Calculated properties

We ran WC on a monoclinic Ag₂HgGeSSe₃(010) slab (Cm, #8) (t_film = 4.1 Å) and found that its ionisation energy is 5.59 eV.
We ran SCAN on a 2D form of monoclinic InRhF₆ (C2/m, #12) (3-layer-thick film) and found that its ionisation energy is 7.75 eV.
We ran HSE on an orthorhombic K₂PdF₃Br(010) slab (Amm2, #38) (t_film = 9.9 Å) and found that its ionisation energy is 6.07 eV.
When SnS (Pnma) is measured, the ionisation energy is 4.71 eV (single crystal, (100) face, XPS valence band edge and secondary electron cutoff). We ran MS0 on the (100) face of tetragonal tin monosulfide (SnS) (I4/m, #87) (t_film = 11.1 Å) and found that its ionisation energy is 5.28 eV.